Calculated properties

With DFT (r2SCAN), we obtain for Sc2Ge (space group P63/mmc, #194) an incompressibility of 86 GPa. Calculations on InBPSb (space group P3m1, #156) with DFT (PBEsol) yield an incompressibility of 77 GPa. With DFT (PBEsol), we obtain for zincblende gallium(III) phosphide (space group F-43m, #216) (+1% biaxial strain parallel to (001)) an incompressibility of 81 GPa. Experimentally, unstrained GaP (F-43m) has a bulk modulus of 88.7 GPa. Calculations on ordered Si0.5Sn0.5 (space group P-6m2, #187) with DFT (PBEsol) yield an incompressibility of 62 GPa.